Computed values

WC gives a neutral As-on-Mn antisite in ZnMnAsO [P4/nmm] (32-atom cell) a N(E) within ~0.4 eV of EF of 0.324 states/eV per atom, a spin polarisation near the Fermi level of 11.41 %, a net μ_spin per cell of 5.377 μ_B and a maximum spin magnetic moment on a single atom of 4.146 μ_B.
EAM (force field) gives TiTa2W4 [C2/m] an incompressibility of 233 GPa.
r2SCAN gives a neutral Rh vacancy in AgRhSnS4 [Imma] (28-atom supercell, elemental reference states) a ΔEf of 4.7 eV.
HSE06 predicts that a (110) slab of MoRu2Ni2 [I4mm] (5.5 Å thick film) has a computed band gap Eg of 0.0 eV.
MS1 predicts that a (100) slab of CuZn3Ga [Cmcm] (8.6 Å thick film) has an E_vac − EF of 4.6 eV.
PBEsol gives Rh2Ga5 [C2/c] a volume of 16 Å³ per atom.
r2SCAN predicts that Ge-site Sb in Zr3TiVGe3 [P-31m] (on 1 of 12 sublattice sites) has a substitution energy E_sub of 0.6 eV.
PBEsol predicts that Rh-site Fe (4-fold site) in La2Rh3PtP4 [C222] (on 1 of 9 sublattice sites) has a substitution energy E_sub of 0.5 eV.
MACE-MPA-0 (machine-learned potential) gives a (110) slab of Ti4NbRu5 [P4/mmm] (6.5 Å thick film) a surface energy σ of 2.3 J/m2.
Measurements on BiNbO4 (P-1) find a volume of 13.55 Å³/atom (diffraction). r2SCAN predicts that BiNbO4 [Cmc21] has a volume of 14 Å³ per atom.
r2SCAN+rVV10 gives the (11-20) surface of MoZnInF6 [P312] (8.2 Å film) (remark: doubtful: it includes the strain energy of another functional's geometry) a surface energy σ of 0.6 J/m2.
HSE03 predicts that the (001) surface of CaLa2Zn [Immm] (12.3 Å film) has an E_vac − EF of 2.5 eV.
HSE06 gives YIr4Ga6 [I-42m] a computed band gap Eg of 0.0 eV.
vdW-DF-cx predicts that the (10-10) surface of Mg3Sc3CuGe2 [P-62m] (18.1 Å film) has a computed band gap Eg of 0.0 eV.
r2SCAN predicts that Ti-site Gd in TiO2-II (on 1 of 8 sublattice sites) (remark: doubtful: it includes the strain energy of another functional's geometry) has a substitution energy E_sub of 2.3 eV.
vdW-DF2 gives a neutral O vacancy (5-fold site) in Ba2CaCu2ZnO6 [P4/mmm] (48-atom supercell, elemental reference states) (remark: doubtful: it includes the strain energy of another functional's geometry) a ΔEf of 3.6 eV.